* orthorhombic Rh6SnPb intermetallic in No. 65: MS2 calculated band-gap energy 0.0 eV
* Pt3Zn2, (0001) film, about 11 Å thick ({111} on the underlying cubic axes), with Rh for the outermost Pt: hybrid DFT (HSE06) calculated band-gap energy 0.0 eV
* tetragonal Cu2MnSiS4 in No. 121, (100) face, 5.3 Å slab: hybrid DFT (HSE06) calculated band-gap energy 2.9 eV
* Mg5Cu in P-62m: hybrid DFT (HSE06) calculated band-gap energy 0.0 eV
* tetragonal HfRh2Al5 intermetallic in No. 139, (100) face, 8.1 Å slab: hybrid DFT (HSE06) calculated band-gap energy 0.0 eV
* orthorhombic CoPSe in No. 61, (001) face, 5.5 Å slab: WC calculated band-gap energy 0.0 eV
* tetragonal strontium palladium germanide SrPd2Ge2 in No. 139, (100) face, 8.7 Å slab: DFT (LDA) calculated band-gap energy 0.0 eV [experiment: bulk SrPd2Ge2 (I4/mmm): band gap 0 eV (a metal, no gap)]
* orthorhombic ordered LaGa0.5Al2.5 in No. 38: HSEsol+SOC calculated band-gap energy 0.0 eV
* monoclinic Zr4Ir4Fe3Co intermetallic in No. 10: DFT (r2SCAN) calculated band-gap energy 0.0 eV
* Ca4Zn4AsP3H4 in Cm: hybrid DFT (HSE06) calculated band-gap energy 1.7 eV
* LaNi2BiSb in P4/nmm: MS-PBEl calculated band-gap energy 0.0 eV
* tetragonal NbAu4Ag intermetallic in No. 123, (110) face, 6.1 Å slab: hybrid DFT (HSE06) calculated band-gap energy 0.0 eV
* Mo2GaC MAX phase: PBEsol+DMFT calculated band-gap energy 0.0 eV [experiment: band gap 0 eV (MAX phase, a metal, no gap)]
* Mg4ScSe5 in I4/mmm, (100) surface, 5.8 Å film: DFT-PBEsol calculated band-gap energy 0.0 eV
* tetragonal ordered Hf0.5Ti0.5In0.5Al0.5 in No. 139: hybrid DFT (HSE06) calculated band-gap energy 0.0 eV
* MgGa2Al2 in I4/mmm, (100) surface, 8.2 Å film: PBEsol+D3 calculated band-gap energy 0.0 eV
* Ruddlesden-Popper Sr2HfO4 in No. 139: CAM-B3LYP calculated band-gap energy 8.5 eV
* rhombohedral gold tin antimonide AuSn2Sb in No. 160, (11-20) face, 6.2 Å slab: hybrid DFT (HSE06) calculated band-gap energy 0.0 eV
* monoclinic Ba3Ag4Sn2 intermetallic in No. 12, (010) face, 9.6 Å slab: hybrid DFT (HSE06) calculated band-gap energy 0.0 eV
* tetragonal Pt2Cu intermetallic in No. 141: HSEsol+SOC calculated band-gap energy 0.0 eV
* orthorhombic In2Al2NP3 in No. 38: DFT (r2SCAN) calculated band-gap energy 0.0 eV
* Cu2HgGeS4 in Fmm2: TASK calculated band-gap energy 0.7 eV [experiment: Cu2HgGeS4 (high-temperature orthorhombic, Pmn21): band gap 1.6 eV]
* tetragonal Rh4Ni intermetallic in No. 139, (001) face, 18.2 Å slab: hybrid DFT (HSE06) calculated band-gap energy 0.0 eV
* orthorhombic Ni5Ru3 intermetallic in No. 38: DFT-PBEsol calculated band-gap energy 0.0 eV
* monoclinic lithium phosphide LiP in No. 14, (010) face, 12.3 Å slab: DFT-PBEsol calculated band-gap energy 0.0 eV
* rhombohedral indium selenide In3Se4 in No. 166, 2D sheet, layer count 2: HISS calculated band-gap energy 0.0 eV [experiment: In3Se4 (phase not stated): optical gap 0.55 eV (approximate, self-doped n-type)]
* SrAg2GaGe in I4mm, (100) surface, 9.0 Å film: hybrid DFT (HSE06) calculated band-gap energy 0.0 eV
* monoclinic aluminum telluride Al2Te5 in No. 12, 2D sheet, layer count 2: rVV10 calculated band-gap energy 1.0 eV
* monoclinic InSb3STe5 in No. 8: HISS calculated band-gap energy 0.7 eV
* orthorhombic niobium tungsten boride NbWB in No. 63, (100) face, 4.9 Å slab: DFT-PBEsol calculated band-gap energy 0.0 eV
* cubic francium scandium indium chloride Fr2ScInCl6 in No. 225, (110) face, 15.4 Å slab: HSEsol calculated band-gap energy 4.0 eV
* orthorhombic HfTa5W6 intermetallic in No. 71, (001) face, 20.5 Å slab: DFT (r2SCAN) calculated band-gap energy 0.0 eV